Calculations on trigonal RbPtO₆I in #149 (+1.6% biaxial strain in the (11-20) plane, other dimensions held) with DFT (r2SCAN) yield an E_strained − E_unstrained of 3.390 meV per atom and a ⟨σ_∥⟩ (tension positive) of 1.980 GPa.
With r2SCAN+D3(BJ), we obtain for rhombohedral intermetallic Pt₂Cu₃ in #166 (+1.2% biaxial strain in the (0001) plane) a computed VBM–CBM gap of 0.00 eV.
Calculations on monoclinic La₂CuAgPt₄Zn₄ in #10 with SevenNet-0 (machine-learned potential) yield an aggregate shear-wave velocity V_S of 1.752 km s⁻¹ and a Debye temperature Θ_D from the average sound velocity of 223.0 K.
With WC, we obtain for SbInS3 in R3c a mean atomic volume of 24.4 A^3/atom.
Calculations on orthorhombic intermetallic Ni₂PtAl₃ in #65 (on the lattice of Ni2CuAl3) with MACE-MPA-0 (machine-learned potential) yield a lowest optical phonon frequency at Γ (imaginary shown as negative) of 73.87 cm^-1.
Calculations on MoGeSi in Imm2 (on the lattice of TiGeSi) with DFT-PBEsol yield a computed VBM–CBM gap of 0.00 eV.
With r2SCAN+rVV10, we obtain for 1T-HfS2 in P-3m1 (at 8 GPa) a computed VBM–CBM gap of 0.62 eV. As measured, HfS2 (1T layered, P-3m1) at ambient pressure has a band gap of 2.0 eV.
With DFT-PBEsol, we obtain for hexagonal intermetallic HfZr₂ in #191 (-1% biaxial strain in the (0001) plane) an electronic density of states near the Fermi level (within about 0.2 eV) of 0.741 states/eV per atom, a mean Fermi speed of 4.014 10⁵ m/s, an E_strained − E_unstrained of 3.305 meV per atom and a ⟨σ_∥⟩ (tension positive) of -2.506 GPa.
Calculations on Zr4MgSn in I422 (on the lattice of Zr4AlSn) with DFT (r2SCAN) yield an electronic density of states near the Fermi level (within about 0.2 eV) of 0.888 states/eV per atom, a directionally averaged bare plasma frequency of 2.639 eV, an ω_p (basal plane) of 2.317 eV, an unscreened plasma frequency along c of 3.187 eV, a (ρλ)_avg over directions of 20.77 10⁻¹⁶ Ω m² and a ρ_0λ within the basal plane of 26.37 10⁻¹⁶ Ω m².
With DFT-PBEsol, we obtain for orthorhombic RbCuS (rubidium copper sulfide) in #63 a mean atomic volume of 32.9 A^3/atom.
With DFT-PBEsol, we obtain for tetragonal Mg₂SiSn in #139 an electronic density of states near the Fermi level (within about 0.2 eV) of 0.360 states/eV per atom, a mean Fermi speed of 11.17 10⁵ m/s, a Voigt–Reuss–Hill shear modulus of 10.14 GPa, a Young's modulus (Voigt–Reuss–Hill average) of 28.73 GPa, a single-crystal elastic constant C11 of 63.33 GPa and a single-crystal elastic constant C12 of 60.16 GPa.
With DFT-PBEsol, we obtain for cubic TiRu₂Ge (titanium ruthenium germanide) in #225 a mean atomic volume of 13.6 A^3/atom.